PBE run on half-Heusler BiPtLa finished: lattice constant a = 6.968 Å, density = 10.66 g/cm³, mean distance to the nearest neighbour = 3.017 Å; vs experiment: a = 6.867 Å
PBEsol0 run on lanthanum bismuth indium oxide LaBiIn2O6 (P-3m1, #164), -2.4% (0001) biaxial strain, out-of-plane dimension fixed finished: computed band gap = 3.09 eV
PET-OMat-S (machine-learned potential) run on NbMoN2 (P-3m1) finished: volume = 10.6 Å³/atom
GLLB-SC run on Al2PSb (R3m, #160), -3% axial strain in the [0001] direction (remark: doubtful) finished: mean electron effective mass = 0.20 m_e
PBEsol run on cadmium tin arsenide CdSnAs2 (R-3m, #166) finished: volume = 22.3 Å³/atom
PBEsol run on zirconium titanium selenide ZrTiSe4 (P-4m2, #115) (remark: doubtful) finished: density of states within about 0.2 eV of the Fermi level = 0.132 states/eV per atom
r2SCAN run on In5AlPAs5 (Pm, #6) finished: lattice constant a = 7.348 Å, lattice constant b = 4.235 Å, lattice constant c = 10.40 Å, density = 5.166 g/cm³, mean distance to the nearest neighbour = 2.565 Å, β of the conventional cell = 90.03 °
PBEsol run on Al-In compound Al3In (I4/mmm, #139), (001) in-plane biaxial strain of +1% (remark: doubtful: the k-mesh, or the interpolation on it, may be too coarse) finished: volume = 18.7 Å³/atom
PBEsol run on Hf-Zr-Ni-Al compound HfZr2Ni3Al3 (Amm2, #38) finished: longest distance from Al to its first shell of neighbours = 2.990 Å
RPBE run on chromium niobium oxide CrNbO4 (Cmmm, #65) finished: volume = 11.2 Å³/atom
PBEsol run on clinopyroxene-type VLiO3, +3% axial strain in the [001] direction finished: computed smallest direct gap = 3.179 eV; vs experiment: unstrained VLiO3 (C2/c): band gap = 3.1 eV (powder, 295 K, diffuse reflectance)
PBEsol run on WTiCN (P3m1, #156), under uniaxial strain of -3% in the [0001] direction, other dimensions fixed finished: mean distance to the nearest neighbour = 2.136 Å, shortest distance from C to its first shell of neighbours = 2.125 Å, longest distance from C to its first shell of neighbours = 2.158 Å
HSE06@PBE run on magnesium tantalum oxide MgTa2O6 (P4_2/mnm, #136), under uniaxial strain of +1.6% in the [001] direction, other dimensions fixed finished: computed band gap = 4.73 eV; vs experiment: unstrained MgTa2O6 (P42/mnm): band gap = 4.28 eV (absorption edge in optical transmission)
PBEsol run on alpha-SnCsI3 finished: volume = 46.7 Å³/atom; vs experiment: SnCsI3 (Pnma): volume = 43.59 Å³/atom (300 K, diffraction)
WC run on zinc-blende GaAs, -3% axial strain in the [001] direction (remark: without LO-TO splitting) finished: highest zone-center phonon frequency = 269 cm-1; vs experiment: unstrained GaAs (F-43m): highest zone-centre phonon = 267.5 cm⁻¹ (zone-centre TO phonon)
PBE run on ferroelectric NbLiO3 finished: computed band gap = 3.50 eV; vs experiment: band gap = 3.88 eV (UV absorption edge)
r2SCAN run on zirconium tin carbide ZrSn3C4 (P-43m, #215), +1.5% axial strain in the [001] direction (remark: doubtful) finished: hole mass (harmonic mean over directions) = 0.721 m_e
PET-MAD-S 1.6+D3(BJ) (machine-learned potential) run on Sr2InNbN4 (C2/m) finished: shear modulus (Hill average) = 92.92 GPa, Young's modulus (Hill average) = 232.4 GPa
PBEsol run on Au2InSb (P4/mmm) (remark: doubtful) finished: density of states within about 0.2 eV of the Fermi level = 0.375 states/eV per atom
SCAN run on CsCl-type AuLu finished: density of states within about 0.2 eV of the Fermi level = 0.446 states/eV per atom, mean Fermi velocity = 8.061 10⁵ m/s
PBE run on tungsten titanium oxide WTiO4 (I-4m2, #119) finished: volume = 11.1 Å³/atom
PBEsol run on cadmium cobalt oxide CdCoO2 (Pmc2_1, #26), ferromagnetic finished: lattice constant a = 3.355 Å, lattice constant c = 5.575 Å, density = 6.253 g/cm³, mean distance to the nearest neighbour = 1.990 Å
PBE run on rock-salt PbSe, at 4 GPa finished: computed band gap = 0.20 eV; vs experiment: PbSe (Fm-3m) at ambient pressure: band gap = 0.26 eV (295 K, optical absorption edge)
PBE run on Er-Fe-Al compound ErFe5Al7 (Imm2, #44) (remark: 4f levels left out) finished: computed gap between filled and empty bands at the mesh's k-points, which can be wider than the band gap (0 if under 0.1 eV) = 0.00 eV
PBEsol run on titanium nitride TiN (Fm-3m, #225), lattice parameters set to ScN values (remark: without LO-TO splitting) finished: highest zone-center phonon frequency = 332 cm-1
rev-vdW-DF2 run on PbGeMo2Te6 (R3, #146), (0001) in-plane biaxial strain of +1% finished: density of states within about 0.2 eV of the Fermi level = 0.443 states/eV per atom, spin polarisation near the Fermi level = 78.97 %, largest spin moment on one atom = 1.891 μB, energy relative to the unstrained cell = 1.099 meV/atom, mean in-plane stress, positive in tension = 0.690 GPa
r2SCAN run on Zn-Ga compound ZnGa2 (Fm-3m, #225) finished: volume = 18.0 Å³/atom
PBE run on rhenium molybdenum oxide Re2MoO9 (P4/mmm, #123), lattice parameters set to W2MoO9 values finished: computed band gap = 0.00 eV
PBE run on lanthanum silver titanium oxide LaAgTi2O6 (P4/mmm, #123) finished: lattice constant a = 3.892 Å, lattice constant c = 7.904 Å, density = 6.082 g/cm³, mean distance to the nearest neighbour = 2.102 Å, shortest distance from Ag to its first shell of neighbours = 2.752 Å, longest distance from Ag to its first shell of neighbours = 2.892 Å
non-SCC DFTB (tight binding) run on SiO2 (Cmce), +1% uniaxial strain along [010] finished: volume = 16.6 Å³/atom; vs experiment: unstrained SiO2 (P3121): volume = 12.62 Å³/atom (diffraction)
LDA run on Sn2Si2CGe3 (Amm2, #38), +0.5% axial strain in the [010] direction finished: volume = 20.5 Å³/atom
LDA run on Ca-In compound CaIn (Pm-3m, #221) finished: volume = 26.4 Å³/atom